Computed values

Measurements on unstrained CaSe (Fm-3m) find a highest zone-centre phonon of 168 cm⁻¹ (single crystal, infrared reflection). DFT (PBEsol) predicts that B1 calcium selenide ([001], [110] shear strain component = +3.38%) (remark: without LO-TO splitting) has a highest optical phonon frequency at Γ of 184 cm-1. DFT (PBEsol) predicts that InAl<sub>2</sub>Sc<sub>3</sub>N<sub>6</sub> (#157) (constrained to the Ga<sub>3</sub>Al<sub>2</sub>InN<sub>6</sub> lattice) (remark: without LO-TO splitting) has a highest optical phonon frequency at Γ of 764 cm-1. optB88-vdW predicts that AuCu3-type Sn<sub>3</sub>Y (remark: without LO-TO splitting) has a highest optical phonon frequency at Γ of 133 cm-1. MACE-MPA-0 (machine-learned potential) gives Ag<sub>7</sub>Au (#25) (remark: without LO-TO splitting) a highest optical phonon frequency at Γ of 145 cm-1. Experiment gives Al2O3 (corundum, R-3c) a highest zone-centre phonon of 751 cm⁻¹ (ceramic, Raman backscattering). DFT (PBEsol) gives θ-alumina (remark: without LO-TO splitting) a highest optical phonon frequency at Γ of 819 cm-1. EAM (force field) predicts that L12-ordered CuAu<sub>3</sub> ((001) biaxial strain, ε<sub>∥</sub> = +1.5%, ε<sub>⊥</sub> = 0) (remark: without LO-TO splitting) has a highest optical phonon frequency at Γ of 144 cm-1. SevenNet-0+D3(BJ) (machine-learned potential) gives SnZnO<sub>2</sub> (#99) (remark: doubtful: it relaxed to a cell whose proportions differ from the given one's by over 8%; without LO-TO splitting) a highest optical phonon frequency at Γ of 472 cm-1. PET-OMat-S (machine-learned potential) predicts that GdFe2Ge2 (I4/mmm) (remark: without LO-TO splitting) has a highest optical phonon frequency at Γ of 297 cm-1.